First-principles data

Crystal & Symmetry & Case & Method & Remark & Result & measured \\
\hline
C1 Hf2 N1 & No. 123 & - & GGA-PBEsol & - & speed of sound (longitudinal, polycrystalline) 6.393 km/s; v$_t$ (polycrystal) 3.926 km/s; θ$_D$ from elastic constants 566.6 K & - \\
AgCuAl2 & P-6m2 & - & EAM (force field) & doubtful: it relaxed to a cell whose proportions differ from the given one's by over 8% & B$_0$ 103 GPa & - \\
N3 Na1 & No. 166 & - & rSCAN & doubtful: it includes the strain energy of another functional's geometry & formation energy per atom -0.13 eV per atom & formation enthalpy = 21.71 kJ/mol (298 K) \\
Rb2PbCl6 & Fm-3m & - & MACE-MPA-0 (machine-learned potential) & - & formation energy per atom -1.44 eV per atom & formation enthalpy = -1293 kJ/mol (single crystal, 298 K) \\
wurtzite BP & - & - & GGA-PBEsol & - & calculated electronic band gap 0.83 eV & BP (F-43m): band gap = 2.0 eV (298 K) \\
Ruddlesden-Popper Sr$_2$TiO$_4$ & No. 139 & -0.5% uniaxial strain along [001] & PBE0 & - & calculated electronic band gap 4.23 eV & unstrained Sr2TiO4 (I4/mmm): band gap = 3.5 eV (powder, UV-Vis against BaSO4) \\
C2 Si1 Zr1 & No. 156 & - & WC & - & electron band mass 0.24 m0 & - \\
ordered Sr$_{0.25}$Ca$_{0.75}$Te & No. 221 & - & PET-OMAD-S (machine-learned potential) & - & V/N 32.4 Å³/atom & - \\